Calculated properties

According to r2SCAN meta-GGA, barium tellurate(001) surface in P21/c, no. 14 (13.5 Å film) has a calculated band gap of 3.10 eV.
According to HSE12s, Ba2 O2 S2 Si1(010) surface in P21/m, no. 11 (15.1 Å film) has a calculated band gap of 4.42 eV.
According to HSE06 hybrid DFT, Ag3 Ba1 Ca1 O6 Sr1 in Cm, no. 8 has a calculated band gap of 0.00 eV.
At the HSE12s level, F2 O3 Sr2 Ti1 in P4/nmm, no. 129 shows a calculated band gap of 4.36 eV. Experiment gives it a band gap of 3.36 eV (powder, 295 K, diffuse reflectance).
At the r2SCAN meta-GGA level, Ca3 Ge2 In3 Rh1(10-10) surface in P-62m, no. 189 (12.7 Å film) shows a calculated band gap of 0.00 eV.
At the HSE06 hybrid DFT level, a (001) film of ZnInGa (about 12 Å thick (on the ordered crystal's own axes), with Cd for the outermost Ga) shows a calculated band gap of 0.00 eV.
According to DFT-LDA, the (010) surface of ZrIr6Al5 in Cmmm (6.3 Å film) has a calculated band gap of 0.00 eV.
According to HSE06 hybrid DFT, Cl6 Mn1 Sn1 Tl2 in R-3, no. 148 (remark: not the ground state) has a calculated band gap of 3.09 eV.
According to HSE06 hybrid DFT, the (010) surface of PdGaF6 in P-1 (3.7 Å film) has a calculated band gap of 0.00 eV.
According to HSE06 hybrid DFT, the (110) surface of NaTl2AlF6 in Fm-3m (5.9 Å film) has a calculated band gap of 5.44 eV.
According to HSE06 hybrid DFT, Co6 Ga5 Hf1(010) surface in Cmmm, no. 65 (6.1 Å film) has a calculated band gap of 0.00 eV.
According to HSE12s, C1 Ge1 V2(11-20) surface in R3m, no. 160 (4.4 Å film) has a calculated band gap of 0.00 eV. In the lab, bulk C1 Ge1 V2 (MAX phase, P63/mmc) shows a band gap of 0 eV (a metal, no gap).